When D8m W₅Si₃ is calculated with DFT-PBEsol, the V/N is 14.2 Å3/atom.
Measurements on HfO2 (P21/c) find a volume of 11.53 Å³/atom (diffraction). We ran PW91 on rutile HfO₂ and found that its V/N is 12.8 Å3/atom.
We ran DFT-PBE on orthorhombic Nb₂Ti₂CN₃ (Cmmm) and found that its V/N is 10.5 Å3/atom.
We ran DFT-PBEsol on trigonal Na₆S₅O (P31m) (-0.5% equibiaxial strain in (0001)) and found that its V/N is 20.6 Å3/atom.
We ran DFT-PBEsol on tetragonal RbCaInP₂ (P4̄m2) (-2.4% equibiaxial strain in (001)) and found that its V/N is 32.1 Å3/atom.
We ran SevenNet-0+D3(BJ) (machine-learned potential) on rhombohedral BiIn₂SbTe₆ (R3m) (-2% equibiaxial strain in (001)) and found that its V/N is 30.8 Å3/atom.
We ran DFT-r2SCAN on rhombohedral Hf₂Zr₂C₃N (R3̄m) (-0.5% equibiaxial strain in (0001)) and found that its V/N is 12.5 Å3/atom.
We ran DFT-PBE on cubic Sc₆Os₇Ni₁₆ (Fm3̄m) and found that its V/N is 14.1 Å3/atom.
When rhombohedral NiPt (R3̄m) is calculated with PET-OMat-S (machine-learned potential), the V/N is 13.5 Å3/atom.
As measured, unstrained Ni3Fe (Pm-3m) has a volume of 11.14 Å³/atom (diffraction). We ran SevenNet-l3i5 (machine-learned potential) on L12 Ni₃Fe (Pm3̄m) (+0.8% equibiaxial strain in (110)) and found that its V/N is 11.2 Å3/atom.
When orthorhombic HgZn₂SeTe₂ (Imm2) is calculated with PET-MAD-S 1.6+D3(BJ) (machine-learned potential), the V/N is 28.2 Å3/atom.
We ran SevenNet-0 (machine-learned potential) on tetragonal La₂VAlO₆ (P4/mmm) and found that its V/N is 11.8 Å3/atom.
When Cd2HgZn3Te6 (P3m1) (P3m1 order with 30% unlike pairs) is calculated with DFT-PBEsol, the V/N is 31.1 Å3/atom.
When cubic HfPd₅ (F4̄3m) (external pressure of 5 GPa) is calculated with PET-OMat-S (machine-learned potential), the V/N is 16.0 Å3/atom.
We ran SevenNet-l3i5 (machine-learned potential) on monoclinic Ge₃Sb₂S₃Te₃ (Cm) (-0.75% equibiaxial strain in (100)) and found that its V/N is 28.4 Å3/atom.
We ran CHGNet 0.3.0 (machine-learned potential) on orthorhombic HfZr₂TiO₈ (Pmm2) and found that its V/N is 11.2 Å3/atom.
Experiment gives TiCu (P4/mmm) a volume of 14.08 Å³/atom (diffraction). When rhombohedral TiCu (R3̄m) is calculated with EAM (force field) (remark: doubtful: it relaxed to a cell whose proportions differ from the given one's by over 8%), the V/N is 15.0 Å3/atom.
Experimentally, unstrained YAlO3 (P63/mmc) has a volume of 12.34 Å³/atom (diffraction). When rhombohedral YAlO₃ (R3̄c) (-2% equibiaxial strain in (0001)) is calculated with DFT (LDA), the V/N is 9.4 Å3/atom.
We ran SevenNet-0 (machine-learned potential) on monoclinic AuCr₂GaO₄ (C2/m) (-2% equibiaxial strain in (001)) (remark: not the ground state) and found that its V/N is 11.7 Å3/atom.
When rhombohedral ScB₄N₅ (R3m) is calculated with DFT-PBEsol, the V/N is 7.2 Å3/atom.
When monoclinic GaAl₂N₃ (Cm) (Cm ordering, 50% unlike pairs) is calculated with PET-OMat-S (machine-learned potential), the V/N is 11.0 Å3/atom.
We ran PET-MAD-S 1.6 (machine-learned potential) on cubic Zn₄TeO₇ (F4̄3m) and found that its V/N is 13.1 Å3/atom.
We ran GFN1-xTB (tight binding) on hexagonal B₂NP (P6̄m2) (remark: doubtful: it relaxed to a cell whose proportions differ from the given one's by over 8%) and found that its V/N is 13.0 Å3/atom.
When trigonal W₂MoS₄Se₂ (P3m1) (uniaxial strain ∥ [0001]: -1%) is calculated with PBE+D3(BJ), the V/N is 18.0 Å3/atom.